Computed values

Compound; Space group; lab value; Method; Remark; Result
BaPdTeO₆; P312; -; r2SCAN; -; "mn* parallel to the (001) plane 1.6 m_e; me* along c 7.0 m_e"
Rb₂SrThO₄; P2/m; -; r2SCAN; -; calculated E_gap 3.6 eV
BaYAgTe₃; C2/m; BaYAgTe3 (Cmcm): volume = 31.42 Å³/atom (diffraction); r2SCAN+rVV10; -; mean atomic volume 33 A^3/atom
NaLa₃GeS₇; P6₃; -; HSE06; -; calculated E_gap 3.0 eV
CrPSe₂S₂; C2/m; -; r2SCAN+rVV10; -; "b-axis hole mass mh,b 0.46 m_e; hole effective mass along the a axis 1.3 m_e"
BiScIn2S6; P21/m; -; r2SCAN+rVV10; -; "m*_DOS,h 2.8 m_e; NV (300 K) 1.2e+20 cm^-3; energy separation ΔE to the next valence band 0.05 eV"
YCo₂GeN; Cmcm; -; r2SCAN; -; "per-atom electron population of the occupied Ge(4p) states 3.1; normalized first moment of the occupied Ge 4p projected density of states about EF -3.89 eV; per-atom electron population of the occupied N(2p) states 4.2; normalized first moment of the occupied N 2p projected density of states about EF -4.86 eV"
Zn2Mn2Nb2O9; P-3c1; -; r2SCAN+U shifted to the HSE06 gap; -; "n∞ 2.17; electronic dielectric constant 4.70; n(589 nm) 2.24; birefringence in the long-wavelength limit 0.123; birefringence at 589 nm 0.141; Abbe's number 21"
BaMnSnS₄; Fdd2; -; r2SCAN+rVV10; -; "B/G 2.17; longitudinal sound velocity 3.94 km s⁻¹; transverse elastic wave velocity vt 2.10 km s⁻¹; Debye-averaged speed of sound 2.35 km s⁻¹; Debye temperature θD 233 K; minimal lattice thermal conductivity (k_min) 0.50 W/(m K)"
BaNdGaO₄; P2₁2₁2₁; -; r2SCAN shifted to the HSE06 gap; 4f levels left out; "absorption threshold for vertical transitions at α = 1 μm⁻¹ 5.55 eV; calculated absorption edge offset above Eg 0.07 eV; absorption threshold for vertical transitions at α = 10 μm⁻¹ 6.31 eV; direct-transition absorption coefficient α(589 nm) 0.00 per μm; ideal PCE at 0.5 μm absorber thickness (direct transitions only) 0.0 %"
CaFeZr₂N₄; Cmcm; -; r2SCAN; -; "plasma frequency 1.92 eV; root-mean-square Fermi velocity 2.53 ×10⁵ m/s; ρ0λ product 36.4 ×10⁻¹⁶ Ω m²; plasma frequency along the direction where it is lowest 1.36 eV; largest principal value of ωp 2.41 eV; ρλ product along the best axis 26.4 ×10⁻¹⁶ Ω m²"
Au₅GeBi₂; Cm; -; r2SCAN; -; density of states at the Fermi energy including spin-orbit interaction 0.33 per eV per atom
MnAu₃; P4/mmm; -; r2SCAN; -; mean imaginary part of the interband dielectric function from 800 to 2500 nm 37
La₂CuAu₄Al₃; P4̄m2; -; r2SCAN; -; "imaginary part of the dielectric constant due to interband transitions at 0.5 eV 97; imaginary part of the dielectric constant due to interband transitions at 0.75 eV 46; imaginary part of the dielectric constant due to interband transitions at 1 eV 33; imaginary part of the dielectric constant due to interband transitions at 1.25 eV 28; imaginary part of the dielectric constant due to interband transitions at 1.5 eV 21; imaginary part of the dielectric constant due to interband transitions at 2 eV 15"
Ta₄ZnC₃; P6₃/mmc; -; r2SCAN; -; "450 nm reflectance 59 %; 550 nm reflectance 55 %; 633 nm reflectance 52 %; 650 nm reflectance 53 %"
SrGa₇; C2/m; -; r2SCAN; -; "per-atom electron population of the occupied Ga(4s) states 1.1; normalized first moment of the occupied Ga 4s projected density of states about EF -6.45 eV; per-atom electron population of the occupied Ga(4p) states 2.1; normalized first moment of the occupied Ga 4p projected density of states about EF -3.81 eV"
AcHI; R3̄m; -; r2SCAN+rVV10; -; "L* value 68; a* (CIELAB colour) -9; CIELAB b* 38; C* 39"
Cs2NdSmSe4; P2/m; -; r2SCAN+rVV10 shifted to the HSE06 gap; -; "n∞ 2.29; electronic dielectric constant 5.26; n(589 nm) 2.46; birefringence in the long-wavelength limit 0.090; birefringence at 589 nm 0.129; absorption threshold for vertical transitions at α = 1 μm⁻¹ 3.09 eV"
Ba₆Pt₂P; C2/m; -; r2SCAN+rVV10; -; "mean Bader effective charge QB of Ba 0.90 e; mean Bader effective charge QB of Pt -1.76 e; mean Bader effective charge QB of P -1.88 e"
FeCo5Zn2B2; P4/mbm; -; r2SCAN; -; "per-atom electron population of the occupied Fe(3d) states 6.6; normalized first moment of the occupied Fe 3d projected density of states about EF -3.23 eV; per-atom electron population of the occupied Co(3d) states 7.9; normalized first moment of the occupied Co 3d projected density of states about EF -2.12 eV; per-atom electron population of the occupied Zn(3d) states 10; normalized first moment of the occupied Zn 3d projected density of states about EF -7.30 eV"
HfSe₂IBr; P1̄; -; r2SCAN+rVV10; -; mean atomic volume 30 A^3/atom
δ-Tm₂S₃; P2₁/m; -; r2SCAN; -; E_f -2.4 eV atom⁻¹
SrCaMo₂O₈; I4̄m2; -; r2SCAN; -; energy separation ΔE to the next valence band 0.00 eV
CaZnP; C2/m; -; HSE06; -; "calculated direct gap Eg^dir 1.26 eV; calculated band gap with SOC 1.16 eV"
Ta₂CoB₂; Immm; -; r2SCAN; -; "imaginary part of the dielectric constant due to interband transitions at 0.5 eV 91; imaginary part of the dielectric constant due to interband transitions at 0.75 eV 68; imaginary part of the dielectric constant due to interband transitions at 1 eV 48; imaginary part of the dielectric constant due to interband transitions at 1.25 eV 35; imaginary part of the dielectric constant due to interband transitions at 1.5 eV 26; imaginary part of the dielectric constant due to interband transitions at 2 eV 17"
Ag₄SbS₄; Cmcm; -; r2SCAN; -; "bare intraband plasma frequency ħω_p 2.54 eV; smallest eigenvalue of the unscreened plasma frequency tensor 0.34 eV; ħω of the lowest plasmon 14.06 eV; solar energy absorption of an opaque layer 69 %; luminous transmittance of a 10 nm thick film 64 %; width of the energy range where the principal components of Re ε differ in sign 0.63 eV"
EuHgSnS₄; Ama2; -; r2SCAN+rVV10; -; "mean Bader atomic volume of europium 20.5 Å^3; mean Bader atomic volume of mercury 23.3 Å^3; mean Bader atomic volume of tin 17.2 Å^3; mean Bader atomic volume of sulfur 28.1 Å^3"
Mn₃O₄; Pbcm; -; r2SCAN+U; -; "C44 89.5 GPa; C55 28.8 GPa; C66 61.0 GPa"
Ag₂Zn₅; R3̄m; -; r2SCAN; -; "imaginary part of the dielectric constant due to interband transitions at 3 eV 12; imaginary part of the dielectric constant due to interband transitions at 5 eV 2.3"
YbAuAl; Pnma; -; r2SCAN; -; "bare intraband plasma frequency ħω_p 3.18 eV; smallest eigenvalue of the unscreened plasma frequency tensor 2.70 eV; ħω of the lowest plasmon 14.03 eV; negative of the ratio of the real to the imaginary part of the permittivity at 633 nm 0.30; solar energy absorption of an opaque layer 37 %; luminous transmittance of a 10 nm thick film 29 %"
V₃CrCo₁₂; P4/mmm; -; r2SCAN; -; "V 3d partial density of states at the Fermi level per eV per V atom 0.33; Cr 3d partial density of states at the Fermi level per eV per Cr atom 0.46; Co 3d partial density of states at the Fermi level per eV per Co atom 0.76"
SrNi₂Cu; R3m; -; r2SCAN; -; "imaginary part of the dielectric constant due to interband transitions at 0.5 eV 26; imaginary part of the dielectric constant due to interband transitions at 0.75 eV 17; imaginary part of the dielectric constant due to interband transitions at 1 eV 16; imaginary part of the dielectric constant due to interband transitions at 1.25 eV 16; imaginary part of the dielectric constant due to interband transitions at 1.5 eV 21; imaginary part of the dielectric constant due to interband transitions at 2 eV 14"